Calculated properties

ordered Mg<sub>0.25</sub>Cd<sub>0.5</sub>Zn<sub>0.25</sub>O in Pm ((100) plane strained biaxially by -1.6%) was studied in PBEsol, where its orientationally averaged effective hole mass (harmonic average) equals 0.354 m₀, its strain energy equals 2.823 meV per atom and its mean in-plane normal stress in the tension-positive convention equals -2.022 GPa. Within PBEsol, germanium(IV) oxide in C222<sub>1</sub> ((001) plane strained biaxially by +1%) is found to have a theoretical VBM–CBM gap of 3.42 eV. Measurements on unstrained GeO2 (rutile, P42/mnm) find a band gap of 4.6 eV (single crystal, spectroscopic ellipsometry).